{"formula": "MgSiO3", "sg": "P21/c, no. 14", "case": "(100) biaxial strain, ε = +1%", "xc": "PBEsol", "lowest zone-center optical phonon frequency (negative if imaginary) [cm⁻¹]": 72.85}
{"formula": "Sc4CoAg3", "sg": "P4/mmm, no. 123", "case": "under uniaxial strain of +3.6% in the [001] direction, other dimensions fixed", "xc": "PET-OMat-S (machine-learned potential)", "strain energy [meV/atom]": 7.881, "uniaxial tensile stress (negative in compression) [GPa]": 3.480}
{"formula": "AlHfTi2N4", "sg": "P2/m, no. 10", "xc": "optPBE-vdW", "remark": "doubtful: it includes the strain energy of another functional's geometry", "heat of formation [eV atom⁻¹]": -1.6}
{"formula": "NaAlSi", "sg": "P4/nmm", "case": "+2% biaxial strain in the (001) plane", "xc": "vdW-DF-cx", "lowest zone-center optical phonon frequency (negative if imaginary) [cm⁻¹]": 118.4}
{"formula": "Ca3In4O9", "sg": "R32", "xc": "PBEsol", "heat of formation [eV atom⁻¹]": -2.1}
{"formula": "Ag3LaGa2O6", "sg": "C2/m, no. 12", "case": "-2% strain applied along the [100] axis", "xc": "PBEsol", "strain energy [meV/atom]": 2.433, "uniaxial tensile stress (negative in compression) [GPa]": -2.808}
{"formula": "beta-Cr2N", "sg": "P-31m, no. 162", "xc": "r2SCAN", "bulk modulus [GPa]": 311, "observed": "bulk modulus 275 GPa (powder, synchrotron X-ray diffraction in a diamond anvil cell)"}
{"formula": "TiMn2Ga", "sg": "Fm-3m, no. 225", "xc": "PBEsol+DMFT", "max. long-lived d moment (PM state) [Bohr magnetons]": 2.061, "maximum equal-time d-shell moment [Bohr magnetons]": 2.758}
{"formula": "L12 TaCo3", "case": "under uniaxial strain of +3% in the [111] direction, other dimensions fixed", "xc": "vdW-DF2", "D(E) averaged from about 0.2 eV below to about 0.2 eV above EF [states/eV per atom]": 0.974, "average vF [10⁵ m/s]": 2.526}
{"formula": "CaP4", "sg": "P21/c, no. 14", "xc": "PET-OMAD-S+D3(BJ) (machine-learned potential)", "volume per atom [Å3/atom]": 22}
{"formula": "BaZnGe2O6", "sg": "R-3, no. 148", "case": "constrained to the SrZnGe2O6 lattice", "xc": "r2SCAN", "bulk modulus [GPa]": 150}
{"formula": "La2NOCl", "sg": "P3m1, no. 156", "xc": "PBEsol+SOC", "theoretical E_gap [eV]": 2.3}
{"formula": "Cu2CdZrTe4", "sg": "Aem2, no. 39", "xc": "PBEsol", "remark": "without LO-TO splitting", "top zone-centre optical mode [cm⁻¹]": 227}
{"formula": "YLuAl2O6", "sg": "P-3m1, no. 164", "xc": "HSE06", "theoretical minimum direct band gap [eV]": 5.689}
{"formula": "C5H4N2O2", "sg": "P21/m", "case": "-1% uniaxial strain along [010]", "xc": "HSE06+D3", "longest N bond length in the first coordination shell [Å]": 1.332, "mean transverse strain ε_trans [%]": 0.012}
{"formula": "Sr4Zn3Ga", "sg": "Pmm2, no. 25", "xc": "HSE06", "volume per atom [Å3/atom]": 32}
{"formula": "C5H3I2N", "sg": "Fmm2, no. 42", "case": "under uniaxial strain of +1.5% in the [100] direction, other dimensions fixed", "xc": "r2SCAN+D3(BJ)", "theoretical E_gap [eV]": 3.2}
{"formula": "KLiTlP", "sg": "R3m", "xc": "HSE06", "remark": "doubtful", "effective mass of electrons [mₑ]": 0.34}
{"formula": "ordered Mg0.25Cd0.25Zn0.25Hg0.25Te", "sg": "Pmm2, no. 25", "case": "+1% strain applied along the [010] axis", "xc": "r2SCAN", "direction-averaged hole mass mh (harmonic mean) [mₑ]": 0.233, "strain energy [meV/atom]": 0.411, "uniaxial tensile stress (negative in compression) [GPa]": 0.431}
{"formula": "YPtPdIn", "sg": "P63mc, no. 186", "xc": "MS-PBEl", "theoretical E_gap [eV]": 0.0}
{"formula": "C2H6Zn", "sg": "P21/c", "case": "at 2 GPa", "xc": "r2SCAN+rVV10", "effective mass of electrons [mₑ]": 1.39}
{"formula": "NbCr3Al2C2", "sg": "P3m1, no. 156", "xc": "HSE06", "D(E) averaged from about 0.2 eV below to about 0.2 eV above EF [states/eV per atom]": 0.312, "GH [GPa]": 142.1, "E_Hill [GPa]": 347.0, "single-crystal elastic constant C11 [GPa]": 382.3, "single-crystal elastic constant C12 [GPa]": 110.1, "single-crystal elastic constant C13 [GPa]": 132.9}
{"formula": "rock-salt NpBi", "xc": "optB88-vdW", "remark": "doubtful: the cell is unstable against strain in DFT", "bulk modulus [GPa]": 55}
{"formula": "MgIn7La4Pt2Li2", "sg": "P1", "case": "-1% biaxial strain in the (001) plane", "xc": "r2SCAN", "D(E) averaged from about 0.4 eV below to about 0.4 eV above EF [states/eV per atom]": 0.588, "strain energy [meV/atom]": 1.550, "mean biaxial stress (tension positive) [GPa]": -1.059}